First-principles data

formula & space group & system & theory & remark & result & observed \\
\hline
Rb2NaInCl4 & P2/m & - & HSE & - & calculated band gap 3.8 eV & - \\
Mg$_{2}$STe & P3m1 & - & AM05 & - & calculated smallest direct gap 1.584 eV & - \\
TiIr & Cmmm & - & LDA & - & density of states within about 0.2 eV of the Fermi level 0.798 states/eV per atom; mean Fermi velocity 3.591 10⁵ m/s & - \\
germanium-III & - & -1.5% biaxial strain in the (001) plane & GFN1-xTB (tight binding) & - & volume 22 Å³ per atom & unstrained Ge (P43212): volume 20.45 Å³/atom (diffraction) \\
silver(I) cyanide & R3m & - & r²SCAN+D3(BJ) & doubtful: it relaxed to a cell whose proportions differ from the given one's by over 8% & lowest optical phonon at the zone centre (negative if imaginary) 122.2 cm⁻¹ & - \\
Zr$_{8}$Pt$_{2}$AgAu & I4/mmm & -1.6% biaxial strain in the (100) plane & r²SCAN & without LO-TO splitting & highest zone-center phonon frequency 238 cm⁻¹ & - \\
Ta$_{3}$Cu$_{2}$ & I4/mmm & - & optB86b-vdW & - & density of states within about 0.2 eV of the Fermi level 0.580 states/eV per atom & - \\
Cd$_{2}$Mg$_{2}$SeTe$_{3}$ & R3m & - & r²SCAN+D3(BJ) & - & calculated smallest direct gap 1.632 eV & - \\
HfCuNiAl & F-43m & - & r²SCAN & - & density of states within about 0.2 eV of the Fermi level 0.408 states/eV per atom; mean Fermi velocity 4.327 10⁵ m/s; Drude plasma energy (mean over directions) 3.887 eV; resistivity times mean free path, ρλ (mean over directions) 15.49 10⁻¹⁶ Ω m² & - \\
MgPb$_{2}$S$_{3}$ & P3m1 & - & PET-OMAD-S (machine-learned potential) & - & lowest optical phonon at the zone centre (negative if imaginary) -40.50 cm⁻¹ & - \\
Cs$_{3}$RbCu$_{2}$P$_{2}$ & Pm & - & r²SCAN & - & mean electron effective mass 0.41 electron masses & - \\
MgHfPd$_{2}$ & Fm-3m & +2% biaxial strain in the (111) plane & PET-OMat-S (machine-learned potential) & - & lowest optical phonon at the zone centre (negative if imaginary) 73.18 cm⁻¹ & - \\
La3Se2SF3 & R32 & - & r²SCAN+SOC & - & formation energy -3.4 eV per atom & - \\
Li$_{2}$GaBS$_{4}$ & I-4 & - & GGA-PBEsol & - & calculated smallest direct gap 2.867 eV & - \\
Cu$_{2}$HgO$_{3}$ & R-3m & - & HSE & doubtful: the run may have ended in a false, metastable or unconverged electronic or spin state & calculated band gap 0.0 eV & - \\
La$_{3}$ZnIn$_{2}$ & P4/mmm & - & HSE & - & volume 30 Å³ per atom & - \\
Ba$_{2}$ZnSi & R3m & on the lattice of Ba2AuSi & GGA-PBEsol & doubtful & resistivity at 300 K 104 μΩ cm & - \\
LaIrAl$_{3}$ & I4mm & - & SevenNet-0 (machine-learned potential) & doubtful: it relaxed to a cell whose proportions differ from the given one's by over 8% & lowest optical phonon at the zone centre (negative if imaginary) 61.76 cm⁻¹ & - \\
potassium metaborate & I-42d & - & GGA-PBEsol & - & volume 10 Å³ per atom & KBO2 (R-3c): volume 14.37 Å³/atom (diffraction) \\
potassium hexabromohafnate & C2/m & - & r²SCAN & - & formation energy -2.0 eV per atom & - \\
TiPt & P21/m & - & HSE & - & volume 15 Å³ per atom & TiPt (Pm-3m): volume 16.26 Å³/atom (diffraction) \\
NiAs-type MgTe & P63/mmc & - & r²SCAN+D3(BJ)-ATM & without LO-TO splitting & highest zone-center phonon frequency 313 cm⁻¹ & - \\
Hf$_{2}$IrAl$_{3}$ & R-3m & - & OFR2 & - & volume 16 Å³ per atom & - \\
yttrium sulfofluoride & Pnma & -3% biaxial strain in the (001) plane, other dimensions held & r²SCAN & - & static dielectric constant 11 & - \\